Al₄P₃As in Amm2 | PET-OMat-S (machine-learned potential) | volume: 21.5 Å³ per atom
LiAlBr₄ in P4̄m2 | PBE+D3 | volume: 25.1 Å³ per atom
Fe₆PtGe in P4/mmm | SevenNet-l3i5 (machine-learned potential) (remark: doubtful: it relaxed to a cell whose proportions differ from the given one's by over 8%) | volume: 12.8 Å³ per atom
InGaScAlO₆ in Cm, -1.2% biaxial strain in the (001) plane | PBEsol | volume: 11.6 Å³ per atom
Pt₂HgCoO₄ in P2/m | MACE-MPA-0 (machine-learned potential) | volume: 12.8 Å³ per atom
Ti₂CN in R3̄m | PBEsol | volume: 9.6 Å³ per atom
ZrSiO₄ in Imm2 | PBE | volume: 24.3 Å³ per atom [observed: ZrSiO4 (I41/amd): volume 10.86 Å³/atom (diffraction)]
cubic SrF₂ in Fm3̄m, +1% biaxial strain in the (110) plane | LDA | volume: 15.4 Å³ per atom [observed: unstrained SrF2 (Fm-3m): volume 16.26 Å³/atom (diffraction)]
K3CO3F in R-3c | MACE-MPA-0 (machine-learned potential) | volume: 17.1 Å³ per atom [observed: volume 16.27 Å³/atom (diffraction)]
CuSe in P4/nmm, +2.4% biaxial strain in the (001) plane | LDA | volume: 18.4 Å³ per atom [observed: unstrained CuSe (P63/mmc): volume 19.31 Å³/atom (diffraction)]
Ru₄Ge₃Si in R3, -2% biaxial strain in the (0001) plane | PBE | volume: 13.9 Å³ per atom
GeSi₃O₈ in C2, +2% biaxial strain in the (100) plane | rigid-ion Morse (force field) | volume: 15.1 Å³ per atom
RhNi2Al6 in C2/m, at 15 GPa | optB88-vdW | volume: 14.6 Å³ per atom
cubic BaTiO₃, -0.75% biaxial strain in the (001) plane | rigid-ion Morse (force field) | volume: 12.7 Å³ per atom [observed: unstrained BaTiO3 (Pm-3m): volume 13.14 Å³/atom (298 K, diffraction)]
Ga₂AlPAs₂ in Pm, +2% biaxial strain in the (001) plane | PBEsol | volume: 22.6 Å³ per atom
Sc₄InN₅ in Immm, +3% biaxial strain in the (001) plane | MACE-MPA-0+D3(BJ) (machine-learned potential) | volume: 12.0 Å³ per atom
SiGe in Imm2, -1.6% uniaxial strain along [100] | PET-MAD-S 1.6 (machine-learned potential) | volume: 21.2 Å³ per atom
Pb₂SSe in R3̄m | LDA | volume: 26.3 Å³ per atom
CaLu₂CrO₆ in R3̄ | MACE-MPA-0 (machine-learned potential) | volume: 12.8 Å³ per atom
LiH₂OI in Cmcm | PET-OMat-S (machine-learned potential) | volume: 15.6 Å³ per atom
rhombohedral WS₂, -2% biaxial strain in the (10-10) plane | PBE+D3(BJ) | volume: 16.8 Å³ per atom [observed: unstrained WS2 (R3m): volume 17.74 Å³/atom (diffraction)]
CdZn₅S₃Se₃ in Cm, -1.5% biaxial strain in the (001) plane | SevenNet-0 (machine-learned potential) | volume: 22.5 Å³ per atom
TaPbSe₂ in P6̄m2, -1% uniaxial strain along [11-20] | PBE | volume: 24.8 Å³ per atom [observed: unstrained TaPbSe2 (P-6m2): volume 23.96 Å³/atom (diffraction)]
Ru₂NiAl₃ in Pmmm | PBE | volume: 13.1 Å³ per atom
Sn4SSe3 in Pm, at 6 GPa | rev-vdW-DF2 | volume: 23.4 Å³ per atom
In5GaP2Sb4 in Cm | PBE | volume: 31.9 Å³ per atom
TiO₂ in Pnma | Buckingham (force field) | volume: 17.1 Å³ per atom [observed: TiO2 (P42/mnm): volume 10.39 Å³/atom (diffraction)]
ZrNbN2 in P-6m2 | PBEsol | volume: 13.0 Å³ per atom
SrZrPt₂Ga₂ in Imm2, at 0.5 GPa | PBE | volume: 20.6 Å³ per atom
Pb₃C₂Ge in P3m1 | PBE+D3(BJ) | volume: 22.9 Å³ per atom
Sr₂ZnWS₆ in Fm3̄m | PBE | volume: 22.4 Å³ per atom
stannite Cu2ZnGeSe4 in I-42m, +1% biaxial strain in the (001) plane | MACE-MPA-0 (machine-learned potential) | volume: 22.8 Å³ per atom [observed: unstrained Cu2ZnGeSe4 (I-42m): volume 21.73 Å³/atom (diffraction)]